Calculated properties

Calculations on Sr3ZnIn [Cmcm] with r2SCAN meta-GGA yield an average volume per atom of 36.4 Å³ per atom. Calculations on CaSnO3 [R-3] with r2SCANh yield an average volume per atom of 13.3 Å³ per atom. Measurements on CaSnO3 (R-3) find a volume of 13.29 Å³/atom (diffraction). Calculations on Ni₅Li₃O₁₀ [P1] with r2SCAN+U yield an average volume per atom of 9.2 Å³ per atom. With HSEsol, we obtain for In₃CdAsTe₄ [P1] an average volume per atom of 32.9 Å³ per atom. With r2SCAN meta-GGA, we obtain for Ag₂BaSiSe₄ [I222] an average volume per atom of 26.5 Å³ per atom. With r2SCAN+U, we obtain for Ni2FePdO6 [R3] an average volume per atom of 10.0 Å³ per atom. With r2SCAN meta-GGA, we obtain for Ni₂PuGe₂ [P4/nmm] an average volume per atom of 16.0 Å³ per atom. With r2SCAN+U, we obtain for Fe2Ga2Sb2O9 [Pbam] an average volume per atom of 13.2 Å³ per atom.